Q: What does SevenNet-0 (machine-learned potential) give for trigonal Ca2CdO3 in P-3m1, #164?
A: The formation energy is -2.35 eV/atom.

Q: What does PBEsol give for tetragonal Ta4Cr in I4/m, #87?
A: The near-Fermi-level density of states (DOS, window half-width ≈ 0.2 eV) is 1.121 states/eV per atom.

Q: What does PBEsol+D3(BJ) give for rhombohedral ordered Hg0.75Zn0.25Te in R3m, #160 (remark: without LO-TO splitting)?
A: The highest Γ-point phonon frequency is 190 1/cm.

Task: estimate the HLE16 result for orthorhombic ordered BeTe0.75Se0.25 in Amm2, #38.
Answer: mean electronic dielectric constant ε_∞ 5.695 and zero-frequency electronic refractive index (directional average) 2.386

Task: estimate the SevenNet-0 (machine-learned potential) result for monoclinic ordered Mg0.5Hg0.5Te in Cm, #8.
Answer: Θ_D (elastic) 143.2 K

Task: estimate the HISS result for tetragonal Ca3SnSe4 in P4/mmm, #123.
Answer: volume per atom 26.6 A^3/atom

Q: What does LDA give for Pb3SnTe4 in C2/m (remark: doubtful)?
A: The CBM effective mass is 0.11 m_0.

Q: What does HSE06 give for cubic CdS in F-43m, #216 (-2% uniaxial deformation along [110])?
A: The theoretical lowest direct band-gap energy E_dir is 1.843 eV.
Experiment gives unstrained CdS (sphalerite, F-43m) a band gap of 2.4 eV.

Q: What does r2SCAN give for orthorhombic Fr2CuAgTiS4 in C222, #21?
A: The volume per atom is 27.5 A^3/atom.

Task: estimate the r2SCAN result for orthorhombic Sc2S2Se in Immm, #71.
Answer: wavenumber of the lowest-lying optical phonon at the Brillouin zone centre (negative if imaginary) 78.30 1/cm

Task: estimate the MACE-MPA-0 (machine-learned potential) result for rhombohedral Ti3S in R-3c, #167.
Answer: single-crystal elastic constant C44 23.36 GPa, ν_VRH 0.377, longitudinal wave velocity of the polycrystalline aggregate 6.058 km s⁻¹, shear sound speed (polycrystalline) 2.693 km s⁻¹ and Θ_D (elastic) 353.4 K

Task: estimate the vdW-DF2 result for rhombohedral KHI2 in R-3m, #166 (remark: doubtful: it relaxed to a cell whose proportions differ from the given one's by over 8%).
Answer: formation energy -1.02 eV/atom

Q: What does PBEsol give for SnPtO4 in Cmmm?
A: The wavenumber of the lowest-lying optical phonon at the Brillouin zone centre (negative if imaginary) is -91.01 1/cm.

Q: What does PET-OMAD-S+D3(BJ) (machine-learned potential) give for B1 AlN (-1% isotropic strain within the (110) plane)?
A: The strain energy is 3.628 meV/atom and the average in-plane stress (tensile positive) is -7.213 GPa.

Q: What does r2SCAN+rVV10 give for monoclinic KSbTe2 in C2/c, #15 (remark: doubtful: it includes the strain energy of another functional's geometry)?
A: The formation energy is -0.58 eV/atom.

Task: estimate the HSE06 result for HgZn5S3Se3 in P3m1.
Answer: theoretical lowest direct band-gap energy E_dir 1.849 eV

Task: estimate the HSE06 result for tetragonal Ti2Co in I4/mcm, #140.
Answer: volume per atom 14.6 A^3/atom
As measured, Ti2Co (Fd-3m) has a volume of 12.70 Å³/atom (diffraction).

Q: What does PBEsol give for tetragonal InBN2 in P-4m2, #115 (remark: doubtful)?
A: The static relative permittivity is 17.9.

Q: What does r2SCAN give for tetragonal CaMn2Bi2 in I4/mmm, #139 (pressurized to 0.5 GPa)?
A: The net magnetic moment μ is 0.00 μ_B/atom.

Task: estimate the r2SCAN+rVV10 result for trigonal ordered Sn0.6Ge0.4S2 in P-3m1, #164.
Answer: directionally averaged hole effective mass (harmonic mean) 2.144 m_0, isotropic shear modulus μ (Hill approximation) 23.11 GPa, VRH-averaged elastic modulus E 57.45 GPa, single-crystal elastic constant C11 140.8 GPa and single-crystal elastic constant C12 42.32 GPa

Q: What does TM give for orthorhombic In2VAsO8 in Amm2, #38?
A: The volume per atom is 13.3 A^3/atom.

Task: estimate the rev-vdW-DF2 result for trigonal VMoSSe3 in P3m1, #156 (lattice parameters set to TaMoSSe3 values).
Answer: near-Fermi-level density of states (DOS, window half-width ≈ 0.2 eV) 0.223 states/eV per atom, spin polarization around the Fermi energy -47.98 % and maximum atom-resolved spin moment 0.902 μB

Q: What does EAM (force field) give for ZrAgAu4 in F-43m (remark: without LO-TO splitting)?
A: The highest Γ-point phonon frequency is 190 1/cm.

Task: estimate the LAK result for tetragonal ordered Ga0.2Al0.8P0.4As0.6 in I-4m2, #119 (-1.5% uniaxial deformation along [110]).
Answer: volume per atom 22.3 A^3/atom

Q: What does PBEsol give for tetragonal CsRbGeBr3Cl in I4mm, #107?
A: The directionally averaged hole effective mass (harmonic mean) is 0.137 m_0, the isotropic shear modulus μ (Hill approximation) is 7.44 GPa, the VRH-averaged elastic modulus E is 19.59 GPa, the single-crystal elastic constant C11 is 42.70 GPa, the single-crystal elastic constant C12 is 4.42 GPa and the single-crystal elastic constant C13 is 8.58 GPa.

Task: estimate the r2SCAN+D3(BJ) result for enargite-type Cu3PS4 (-1.5% isotropic strain within the (010) plane) (remark: without LO-TO splitting).
Answer: highest Γ-point phonon frequency 519 1/cm
As measured, unstrained Cu3PS4 (Pmn21) has a highest zone-centre phonon of 539 cm⁻¹ (298 K, A' mode, IR and Raman).

Q: What does PBEsol give for chalcopyrite AgAlTe2 (+1.6% isotropic strain within the (110) plane)?
A: The volume per atom is 30.4 A^3/atom.
As measured, unstrained AgAlTe2 (I-42d) has a volume of 29.31 Å³/atom (diffraction).

Q: What does HSE06 give for tetragonal Nb2MoZn in P4/mmm, #123 (-1.5% uniaxial deformation along [110])?
A: The theoretical E_gap is 0.00 eV.

Task: estimate the r2SCAN result for orthorhombic LiHTe in Ama2, #40.
Answer: wavenumber of the lowest-lying optical phonon at the Brillouin zone centre (negative if imaginary) 57.60 1/cm, mean electronic dielectric constant ε_∞ 3.700 and zero-frequency electronic refractive index (directional average) 1.923

Task: estimate the r2SCAN result for monoclinic Mg2Bi2O7 in C2/m, #12 (lattice parameters set to Mg2V2O7 values).
Answer: nearest-neighbor distance averaged over all atoms 1.944 Å and ⟨d⟩ from the Bi site to its 4 NNs 1.946 Å

Task: estimate the r2SCAN+rVV10 result for hexagonal BaNiZn in P-6m2, #187.
Answer: near-Fermi-level density of states (DOS, window half-width ≈ 0.2 eV) 0.487 states/eV per atom and average band velocity magnitude at E_F 4.551 10⁵ m/s

Q: What does MACE-MPA-0 (machine-learned potential) give for FeSi-type PtAl (+3.6% uniaxial deformation along [111])?
A: The volume per atom is 14.9 A^3/atom.